Q: What does GGA-PBEsol give for YSbTe (I4/mmm, No. 139)?
A: The volume per atom is 27.2 Å³ per atom.

Task: estimate the r²SCAN result for RbSb(PF6)F3 (R3m, No. 160).
Answer: volume per atom 18.8 Å³ per atom

Q: What does r²SCAN give for LaAlPb (I41md, No. 109)?
A: The volume per atom is 28.2 Å³ per atom.

Task: estimate the r2SCAN+rVV10 result for Ag3I2Cl (Imm2, No. 44).
Answer: volume per atom 31.2 Å³ per atom

Task: estimate the r²SCAN result for SrZnBi2 (I4/mmm, No. 139).
Answer: volume per atom 30.0 Å³ per atom

Task: estimate the optB86b-vdW result for FeOCl-type TiNI.
Answer: volume per atom 20.8 Å³ per atom
As measured, TiNI (Pmmn) has a volume of 20.68 Å³/atom (diffraction).

Q: What does r2SCAN+rVV10 give for Be2(BO3)(ClO2) (C2, No. 5)?
A: The volume per atom is 10.8 Å³ per atom.

Task: estimate the r²SCAN result for CuSiP2 (I-42d, No. 122).
Answer: volume per atom 17.7 Å³ per atom

Q: What does r2SCAN+rVV10 give for BaSr2GeBr2 (P-3m1, No. 164)?
A: The volume per atom is 31.9 Å³ per atom.

Task: estimate the GGA-PBEsol result for SrPd3Zn2 (P6/mmm, No. 191).
Answer: volume per atom 17.8 Å³ per atom

Task: estimate the r2SCAN+rVV10 result for Sr2Au5Cd6O2 (I4/mmm, No. 139).
Answer: volume per atom 18.5 Å³ per atom

Task: estimate the r²SCAN result for NaLuW2O8 (I-4).
Answer: volume per atom 12.3 Å³ per atom

Task: estimate the r²SCAN result for TlSb3O4I2 (Amm2, No. 38).
Answer: volume per atom 22.5 Å³ per atom

Task: estimate the r²SCAN result for Li2MgF4 (Fd-3m, No. 227).
Answer: volume per atom 10.0 Å³ per atom

Task: estimate the r²SCAN result for Cu3Se2 (P-421m).
Answer: volume per atom 17.3 Å³ per atom
When it is measured, the volume is 17.56 Å³/atom (diffraction).

Q: What does HSE give for NaAuI2 (R-3m, No. 166)?
A: The volume per atom is 43.9 Å³ per atom.

Task: estimate the HSE result for NaYCu2O4 (P4/mmm, No. 123).
Answer: volume per atom 11.7 Å³ per atom

Task: estimate the GGA-PBEsol result for Na3H(OH)2 (Imm2, No. 44).
Answer: volume per atom 11.1 Å³ per atom

Q: What does r2SCAN+D4 give for Ge(NH3)Br2 (Cm)?
A: The volume per atom is 18.9 Å³ per atom.

Q: What does HSE give for NaLuTi2O6 (R3)?
A: The volume per atom is 11.6 Å³ per atom.

Q: What does r2SCAN+rVV10 give for La2GeF2 (P-3m1, No. 164)?
A: The volume per atom is 22.2 Å³ per atom.

Task: estimate the r²SCAN result for MgNi2O4 (P2/m, No. 10).
Answer: volume per atom 9.9 Å³ per atom

Task: estimate the r²SCAN result for NaTaO3 (Fd-3m).
Answer: volume per atom 14.1 Å³ per atom
Experiment gives NaTaO3 (Pnma) a volume of 12.54 Å³/atom (diffraction).

Task: estimate the r²SCAN result for Ca3Ni2Ge3 (Cmcm).
Answer: volume per atom 19.8 Å³ per atom

Q: What does r2SCAN+rVV10 give for CsSi4(SeH)3Se7 (P-1)?
A: The volume per atom is 26.1 Å³ per atom.

Task: estimate the r²SCAN result for Ba2ThMn2Sb4 (C2/m, No. 12).
Answer: volume per atom 32.8 Å³ per atom

Task: estimate the r2SCAN+rVV10 result for ZrNI (C2/c, No. 15).
Answer: volume per atom 24.7 Å³ per atom

Task: estimate the r²SCAN result for LiMg3InAl (P4mm, No. 99).
Answer: volume per atom 20.6 Å³ per atom

Task: estimate the r2SCAN+rVV10 result for Tl2MoO4 (Pna21, No. 33).
Answer: volume per atom 18.9 Å³ per atom
As measured, Tl2MoO4 (P-3m1) has a volume of 19.68 Å³/atom (350 K, diffraction).

Q: What does GGA-PBEsol give for BiCuO2 (C2/m, No. 12)?
A: The volume per atom is 16.8 Å³ per atom.

Q: What does r2SCAN+rVV10 give for In2(CH3)4(B12H12) (P-1, No. 2)?
A: The volume per atom is 8.8 Å³ per atom.

Q: What does r²SCAN give for YAl2C2 (P63/mmc)?
A: The volume per atom is 12.9 Å³ per atom.